DFT results

Within r2SCAN+rVV10, Ge5Se6 (space group C2/m) is found to have a bulk modulus of 48 GPa. SnPBr (space group P41) was studied in DFT-PBEsol, where its bulk modulus equals 23 GPa. Within DFT (r2SCAN), Mn<sub>40</sub>Fe<sub>15</sub>Be (space group P1) is found to have a bulk modulus of 86 GPa. FeO(OH) (space group P-1) was studied in r2SCAN+U, where its bulk modulus equals 88 GPa. Experimentally, FeO(OH) (Pnma) has a bulk modulus of 111 GPa (compression to 24.5 GPa at room temperature). Sr<sub>3</sub>Nb<sub>6</sub>F<sub>20</sub> (space group P-3m1) was studied in DFT (r2SCAN), where its bulk modulus equals 41 GPa. Within DFT (r2SCAN), Na<sub>2</sub>MgGeO<sub>4</sub> (space group Pc) is found to have a bulk modulus of 74 GPa. Within r2SCAN+rVV10, Cu<sub>3</sub>VTe<sub>3</sub>Se (space group R3m) is found to have a bulk modulus of 39 GPa. Co<sub>3</sub>NiCu<sub>8</sub> (space group P3m1) was studied in DFT (r2SCAN), where its bulk modulus equals 179 GPa. LiNb6Sb4Te10 (space group I-43m) was studied in DFT (r2SCAN), where its bulk modulus equals 96 GPa. Within DFT (r2SCAN), ThPt12 (space group Immm) is found to have a bulk modulus of 158 GPa. Within DFT (r2SCAN), Y<sub>2</sub>O<sub>2</sub>Te (space group P-3m1) is found to have a bulk modulus of 104 GPa. Within r2SCAN+rVV10, LuBiAsCl<sub>3</sub> (space group P-3) is found to have a bulk modulus of 17 GPa.